LaScTe3 (P3m1), two-dimensional (2D) nanosheet, thickness 1 layer by PBE+D3(BJ) => nearest-neighbor distance averaged over all atoms 2.877 Å, thickness t measured between outermost atomic centres 7.425 Å, lattice parameter a 4.551 Å
L12 Pd3Sn (Pm-3m) by r2SCAN meta-GGA => lattice parameter a 4.008 Å; vs expt.: a = 3.968 Å (297 K, X-ray diffraction)
Mg4Zn3O7 (C2/m) by DFT (PBE) => wavenumber of the lowest-lying optical phonon at the Brillouin zone centre (negative if imaginary) 127.7 cm^-1
Co2Ni2Al3In (I4mm) by PET-OMat-S (machine-learned potential) => S-wave velocity of the polycrystalline material 2.939 km/s, elastic Debye temperature θ_D 419.5 K
alpha-quartz SiO2(0001) slab, thickness t = 9.1 Å by DFT-LDA => electron affinity χ 4.59 eV; vs expt.: SiO2 (amorphous): electron affinity = 0.9 eV (298 K)
Janus SnSSe (P3m1) by r²SCAN+rVV10 => volume per atom 24.6 Å³/atom
L10 NiCu (P4/mmm), Ni-site Pt, 6.25% Pt-doped by r²SCAN+SOC (remark: doubtful: the average over energy may be far from the value at the Fermi level itself, and can even change the other way) => average DOS within approximately ±0.4 eV of the Fermi level 0.997 states/eV per atom
ordered PbS0.5Se0.5(11-20) slab (R-3m), thickness t = 4.3 Å by DFT (PBE) => IP 4.82 eV
MoCoSi(110) slab (F-43m), thickness t = 9.8 Å by DFT (PBE) => WF 4.67 eV
D022 ZrAl3 (I4/mmm), Al-site Cd (site 2 of 2), 1 out of 27 by DFT (PBEsol) => average DOS within approximately ±0.4 eV of the Fermi level 0.397 states/eV per atom
CoNi2Si6 (Immm), neutral Ni vacancy, 36-atom cell, from the pure elements by DFT (PBEsol) => formation energy E_f 2.64 eV
MgRuSn4 (I4/mcm) by r2SCAN meta-GGA => lattice parameter a 6.783 Å, unit-cell parameter c 11.29 Å; vs expt.: a = 6.747, c = 11.181 Å (diffraction)
HgZn2S3 (P3m1), S-site Se (site 5 of 6), 1 out of 18 by vdW-DF2 => calculated energy gap between occupied and unoccupied states 0.192 eV
Co2NiSi6 (C2/m), Ni-site Zn, 1 out of 4 by r2SCAN meta-GGA => average DOS within approximately ±0.4 eV of the Fermi level 0.184 states/eV per atom
ordered Sn0.75Ge0.25O2 (Immm), neutral O interstitial, 24-atom host supercell, chemical potentials taken from the elemental phases by PBE+D3 => formation energy E_f 1.81 eV
TiPtGe2 (Pmn21) by PET-MAD-S 1.6 (machine-learned potential) => wavenumber of the lowest-lying optical phonon at the Brillouin zone centre (negative if imaginary) 71.05 cm^-1
PtPdSi4(11-20) slab (R-3m), thickness t = 8.7 Å by DFT (PBE) => WF 4.56 eV
CoNiSi2 (Pmc21) by DFT (PBEsol) (remark: doubtful: it includes the strain energy of another functional's geometry) => E_form -0.61 eV atom⁻¹
SnPtS2Se2, two-dimensional (2D) nanosheet by DFT (PBE) => electron affinity χ 4.67 eV
Cu2Sb-type MnAlGe (P4/nmm) by DFT (PBEsol) => magnetic moment 0.59 Bohr magnetons per atom; vs expt.: saturation moment per atom = 0.567 μB (Cu2Sb type, spontaneous moment)
ordered Ga0.2Al0.8P (Cm), P-site Si (site 3 of 5), 1 out of 15 by DFT (PBEsol) => lattice parameter a 6.701 Å, b-axis lattice constant 3.870 Å, unit-cell parameter c 16.01 Å, average distance from the dopant site to its 4 nearest neighbors 2.408 Å, relative change in mean atomic volume 0.791 %
ordered Ga0.25In0.75As (R3m), As-site Te (site 3 of 4), 1 out of 16 by PBE+D2 => calculated energy gap between occupied and unoccupied states 0.000 eV
Mg2PtAg (P4/mmm), neutral Pt vacancy defect, 32-atom host supercell, chemical potentials taken from the elemental phases by WC (remark: doubtful: it includes the strain energy of another functional's geometry) => formation energy E_f 1.90 eV
NbWSe3Te (Pm), Te-site Sb (next to 3 W), 1 out of 4 by PBE+D3(BJ) => lattice parameter a 5.893 Å, b-axis lattice constant 3.373 Å, unit-cell parameter c 12.92 Å, average distance from the dopant site to its 3 nearest neighbors 2.768 Å, relative change in mean atomic volume -0.980 %